Simulation summary

Formula	Space group	System	observed	Functional	Remark	Result
InAlO3	P63/mmc	-	-	PET-MAD-S 1.6 (machine-learned potential)	-	volume 10.9 Å³/atom
3R-TaS2	-	-	-	r2SCAN+rVV10	-	D(E) averaged from about 0.2 eV below to about 0.2 eV above EF 0.747 states/eV per atom; Fermi-surface average of vF 2.693 10⁵ m/s
LiInO2	P4/nmm	-0.75% biaxial strain in the (001) plane	-	DFT (LDA)	-	elastic strain energy 0.750 meV per atom; mean in-plane stress (negative in compression) -1.473 GPa
Al2B4N5As	Cm, monoclinic	-	-	PET-MAD-S 1.6 (machine-learned potential)	doubtful: it includes the strain energy of another functional's geometry	ΔHf -0.86 eV per atom
ordered Ga1.5Al0.5O3	Cm, monoclinic	-	-	SevenNet-0 (machine-learned potential)	-	ΔHf -2.18 eV per atom
Fe3CoB4	Pc, monoclinic	-	-	DFT-PBE	doubtful: it includes the strain energy of another functional's geometry	ΔHf -0.34 eV per atom
SrGa4	I4/mmm, tetragonal	-	-	PBE+D3(BJ)	doubtful: it includes the strain energy of another functional's geometry	ΔHf -0.45 eV per atom
Ge2Ga2Te5	P-3m1, trigonal	biaxially strained by -2.4% in the (0001) plane	-	rev-vdW-DF2	-	strain component in the direction normal to (0001) 2.460 %
TaVN	P4/nmm, tetragonal	-	-	DFT-PBEsol	-	mass per unit volume 11.96 g/cm^3; mean nearest-neighbour distance 2.108 angstrom; unit-cell edge length a 3.044 angstrom; unit-cell edge length c 7.366 angstrom; V-site bond distance averaged over the first neighbor shell 2.076 angstrom
YTaO4	Cmmm, orthorhombic	-	-	SevenNet-0 (machine-learned potential)	-	compression modulus 164 GPa
Li2S	P42/mnm, tetragonal	-	Li2S (Fm-3m): volume = 15.62 Å³/atom (diffraction)	PET-OMat-S+D3(BJ) (machine-learned potential)	-	volume 17.0 Å³/atom
MoCrNi2	P4/mmm, tetragonal	biaxially strained by +2.4% in the (001) plane	-	DFT-PBE	doubtful	strain component in the direction normal to (001) -2.546 %
HfNb3O8	Pmmm, orthorhombic	-	-	vdW-DF-C09	-	D(E) averaged from about 0.4 eV below to about 0.4 eV above EF 0.449 states/eV per atom
ordered Cd0.5Zn0.5S0.5Se0.5	Pmm2, orthorhombic	under 1 GPa	-	DFT-PBEsol	-	unit-cell edge length a 3.981 angstrom; lattice constant b 4.034 angstrom; unit-cell edge length c 5.762 angstrom; mass per unit volume 5.184 g/cm^3; mean nearest-neighbour distance 2.407 angstrom; d_min(Se–first shell) 2.431 angstrom
ordered ZrPtS0.5Se3.5	P3m1, trigonal	-	-	PBE+D3(BJ)	-	mass per unit volume 7.299 g/cm^3; mean nearest-neighbour distance 2.578 angstrom; unit-cell edge length a 3.714 angstrom; unit-cell edge length c 22.05 angstrom; average Zr-site bond length (6 nearest neighbors) 2.657 angstrom
WTe2	-	sheet	-	DFT (LDA)	-	frequency of the lowest Γ-point optical mode (negative values denote imaginary frequencies) 121.2 cm-1
WHfTe4	-	2D form	-	DFT-PBE	-	mean nearest-neighbour distance 2.788 angstrom; thickness t measured between outermost atomic centres 3.850 angstrom; unit-cell edge length a 3.690 angstrom; lattice constant b 6.443 angstrom; average Hf-site bond length (6 nearest neighbors) 2.879 angstrom
Ba2FeMoO6	I4/mmm	-	a = 5.71, c = 8.069 Å (tetragonal double perovskite, 290 K, neutron diffraction)	DFT-PBEsol	-	unit-cell edge length a 5.691 angstrom; unit-cell edge length c 8.034 angstrom; mass per unit volume 6.669 g/cm^3; mean nearest-neighbour distance 2.138 angstrom
Al2NP	R3m	-	-	PET-OMat-S+D3(BJ) (machine-learned potential)	-	frequency of the lowest Γ-point optical mode (negative values denote imaginary frequencies) 162.9 cm-1
HfTi3O8	Immm	+1.5% uniaxial strain along [010]	-	GFN1-xTB (tight binding)	-	theoretical band gap 1.49 eV
BaSiF6	P2/m, monoclinic	constrained to the BaTiF6 lattice	-	DFT-PBE	doubtful	harmonic mean of the directional hole effective masses 7.945 m_0
ordered In0.6Ga0.2Al0.2P	R3m, rhombohedral	-	-	DFT-PBEsol	-	theoretical band gap 0.78 eV
ordered Mg0.4Zn0.6O	R-3m, rhombohedral	under 9 GPa	-	DFT (LDA)	-	harmonic mean of the directional hole effective masses 1.197 m_0
ordered BaHf0.5Zr0.5O3	Fm-3m, cubic	constrained to the Ba2ZrTiO6 lattice	-	DFT-PBEsol	-	theoretical Eg^dir 3.368 eV
IrPtO4	P-3m1, trigonal	biaxially strained by +1.6% in the (0001) plane	-	DFT (LDA)	-	D(E) averaged from about 0.2 eV below to about 0.2 eV above EF 0.463 states/eV per atom
51R-SiC	-	+2% (0001) biaxial strain, out-of-plane dimension fixed	-	Tersoff (force field)	-	elastic strain energy 14.88 meV per atom; mean in-plane stress (negative in compression) 11.30 GPa
hexagonal GeSb4Te7	P-3m1	+2.4% biaxial strain in the (0001) plane	GeSb4Te7 (amorphous): optical gap = 0.5 eV (film, optical transmission)	HSE03	-	theoretical band gap 0.28 eV
Nb2CN	P3m1, trigonal	uniaxial strain ε = +3.6% along [1-100]	-	DFT-PBEsol	-	volume 13.4 Å³/atom
S	P3121, trigonal	-	S (orthorhombic (rhombic), Fddd): highest zone-centre phonon = 473 cm⁻¹ (polycrystal, 300 K, Raman-active Ag internal mode, Raman scattering)	DFT (LDA)	without LO-TO splitting	maximum zone-center phonon frequency (no LO-TO splitting) 437 cm-1
LaFeO3	Imma, orthorhombic	-	LaFeO3 (Pnma): volume = 12.14 Å³/atom (275 K, diffraction)	SevenNet-l3i5 (machine-learned potential)	-	volume 12.5 Å³/atom
LaY2LuO6	P3m1, trigonal	-	-	DFT-PBE	-	harmonic mean of the directional hole effective masses 1.279 m_0
InAuNiSn	P3m1	-	-	MACE-MPA-0 (machine-learned potential)	without LO-TO splitting	maximum zone-center phonon frequency (no LO-TO splitting) 196 cm-1